First-principles data

crystal  symmetry  system  experimental value  theory  remark  result
orthorhombic BaMgS2  Pnma, no. 62  -  -  TASK  -  reciprocal of the direction-averaged inverse hole effective mass 0.879 m₀
orthorhombic SnSi11  Pmm2, no. 25  -  -  PET-OMAD-S (machine-learned potential)  -  average volume per atom 21.0 Å^3/atom
HgGa2PbBr4  C2/m  -  -  PET-OMat-S (machine-learned potential)  -  GH 5.30 GPa; isotropic Young's modulus in the Voigt–Reuss–Hill (VRH) scheme 13.09 GPa; Poisson's ratio (Voigt–Reuss–Hill average) 0.235; longitudinal sound speed in the polycrystalline material 1.703 km/s; polycrystalline shear wave velocity 1.003 km/s; ΘD (elastic) 102.0 K
orthorhombic Mg5CdTeS2Se3  Pmm2, no. 25  -  -  revTPSS  -  reciprocal of the direction-averaged inverse hole effective mass 0.393 m₀
orthorhombic Sc3Ru2Pt  Cmmm, no. 65  -  -  HSE06  doubtful: it includes the strain energy of another functional's geometry  formation energy -1.04 eV per atom
MnAlSn  Pnma  +1.6% biaxial strain in the (001) plane, other dimensions held  -  r²SCAN  without LO-TO splitting  highest Γ-point phonon frequency 372 1/cm
tetragonal ordered Mg0.5Zn0.5Au  P4/mmm, no. 123  -  -  PBEsol  -  average volume per atom 16.2 Å^3/atom
rhombohedral TlFeB2O6  R-3, no. 148  -  -  PBEsol+SOC  not the ground state  total magnetic moment per atom 0.50 μ_B/atom
trigonal BaMgPd2Cd2  P-3m1, no. 164  -  -  AM05  -  DOS within ~0.2 eV of EF 0.437 states/eV per atom
triclinic CdGa2Se3Te  P1, no. 1  -  -  WC  doubtful: it includes the strain energy of another functional's geometry  formation energy -0.50 eV per atom
cubic AgAlSn  F-43m, no. 216  -  -  PBEsol  without LO-TO splitting  highest Γ-point phonon frequency 176 1/cm
Li3SbS4  P-43m  -  -  r2SCAN+SOC  -  average volume per atom 21.7 Å^3/atom
orthorhombic PdP2O6  Pmna, no. 53  -  -  r2SCANh  -  calculated smallest direct gap 3.357 eV
triclinic Au2SbAsS4  P1, no. 1  -3% biaxial (010) strain at constant perpendicular cell length  -  PBEsol  doubtful  static relative permittivity 22.6
monoclinic Sr2SnO4  P2_1/m, no. 11  P = 4 GPa  Sr2SnO4 (Cmce) at ambient pressure: optical gap 4.6 eV (roughly, at an unstated temperature, by optical absorption)  evGW0@r2SCAN  -  calculated band gap Eg 4.92 eV
tetragonal Cr2IrRh  P4/mmm, no. 123  -  -  LAK  doubtful: it includes the strain energy of another functional's geometry  alloy formation enthalpy from the P4/mmm parent compounds CrRh and CrIr -9.192 meV atom⁻¹
2H-WSe2  P63/mmc  at 1 GPa  WSe2 (P63/mmc) at ambient pressure: volume 20.15 Å³/atom (diffraction)  r2SCAN+D3(BJ)  -  average volume per atom 20.1 Å^3/atom
CdSnGeZnO4  Pm  -  -  LDA  -  formation energy -1.31 eV per atom
monoclinic ordered AlP0.5As0.5  P2_1/m, no. 11  -  -  PBEsol  -  formation energy -0.22 eV per atom
C15 TaV2  -  -1% [110] uniaxial strain  -  PET-OMat-S (machine-learned potential)  -  E_strain 0.481 meV atom⁻¹; uniaxial stress (tension positive) -1.021 GPa
rhombohedral TlSnBr3  R-3, no. 148  -  -  LDA  doubtful: it relaxed to a cell whose proportions differ from the given one's by over 8%  lowest optical phonon frequency at Γ (imaginary shown as negative) 31.17 1/cm
trigonal Mg3Cd3S5Se  P3m1, no. 156  -  -  PBEsol  -  static relative permittivity 8.2
HfZrGeN  P-6m2  -  -  r2SCAN-L  -  formation energy -1.19 eV per atom
PbCdSn2Se4  Pmmm  -  -  LAK  -  average volume per atom 28.7 Å^3/atom
monoclinic Mg2Sn2GeO8  C2, no. 5  -  -  r²SCAN  -  lowest optical phonon frequency at Γ (imaginary shown as negative) 136.8 1/cm; average high-frequency dielectric constant 3.407; mean long-wavelength refractive index 1.846
Pt2CuGa  Fm-3m  -  -  PBEsol  -  average volume per atom 13.8 Å^3/atom
tetragonal ErRh2PtB  P4/mmm, no. 123  -  -  PET-OMat-S (machine-learned potential)  -  average volume per atom 15.0 Å^3/atom
cubic perovskite BaNbO3  -  -  volume 13.18 Å³/atom (diffraction)  LDA+SOC  -  average volume per atom 13.2 Å^3/atom
Cd5S2Se2Te  R3m  -  -  PET-MAD-S 1.6 (machine-learned potential)  -  lowest optical phonon frequency at Γ (imaginary shown as negative) 24.86 1/cm
InN  -  -2.4% [11-20] uniaxial strain  unstrained InN (P63mc): volume 15.39 Å³/atom (diffraction)  GFN1-xTB (tight binding)  -  average volume per atom 17.3 Å^3/atom
orthorhombic GaBNP  Pmc2_1, no. 26  -  -  PBEsol0  -  calculated band gap Eg 1.99 eV
monoclinic Rb2SrPb2Se4  C2/m, no. 12  -  -  PET-MAD-S 1.6 (machine-learned potential)  -  formation energy -1.27 eV per atom